rigid-ion Morse (force field) gives silicon dioxide (SiO<sub>2</sub>) [No. 227] an average volume per atom of 17.0 Å³ per atom. As measured, it has a volume of 15.04 Å³/atom (diffraction).
HSE06 hybrid DFT predicts that the (100) surface of MnFeCoNi [I-4m2] (6.9 Å film) (remark: doubtful: it includes the strain energy of another functional's geometry) has a surface energy of 1.06 J/m^2.
DFT-LDA gives the Rb<sub>4</sub>Hg<sub>2</sub>O(110) surface [No. 12] (12.3 Å thick) a work function φ of 2.02 eV.
SOGGA predicts that neutral antisite sodium on the zinc sublattice in NaZnSeH [No. 166] (pure-element reservoirs, 32-atom supercell) has a formation enthalpy of 1.45 eV.
DFT (PBEsol) gives Ta<sub>3</sub>MnGa<sub>2</sub>C<sub>2</sub> [No. 156] a mean density of states in a window of roughly ±0.4 eV centred on E<sub>F</sub> of 0.467 states/eV per atom, a spin polarisation of the electronic states near the Fermi level of -4.32 % and a maximum atom-resolved spin moment of 1.082 μ_B.
DFT (PBEsol) gives the (010) surface of CuCd2InSe4 [Cm] (10.5 Å film) an ionization potential (IP) of 4.94 eV.
DFT (PBEsol) gives a sodium substitutional on tin in Au<sub>5</sub>Sn [No. 155] (substituted fraction x = 1/4) (remark: doubtful) a substitution energy E<sub>sub</sub> of -0.06 eV.
r2SCAN meta-GGA gives rock salt copper(II) oxide a mean density of states in a window of roughly ±0.4 eV centred on E<sub>F</sub> of 0.725 states/eV per atom.
r2SCAN meta-GGA predicts that an arsenic substitutional on antimony in Y<sub>2</sub>SbTe [No. 123] (substituted fraction x = 1/8) (remark: doubtful) has a mean density of states in a window of roughly ±0.4 eV centred on E<sub>F</sub> of 0.353 states/eV per atom.
rev-vdW-DF2 gives Ta<sub>4</sub>SeS<sub>11</sub> [No. 6] an optical reflectance for 589 nm light of 44.70 %, an index of refraction at 589 nm of 4.442, a k (589 nm) of 1.585, an index of refraction at 193 nm of 1.783 and a k (193 nm) of 2.293.
DFT-LDA predicts that the BaTaRhO<sub>6</sub>(11-20) surface [No. 149] (5.3 Å thick) has a magnetization M of 0.00 μB/atom.
rev-vdW-DF2 gives a (101)-oriented film of TaCu<sub>5</sub> (t<sub>film</sub> ≈ 10 Å, surface ∥ parent {301}_tet) a theoretical bandgap of 0.00 eV.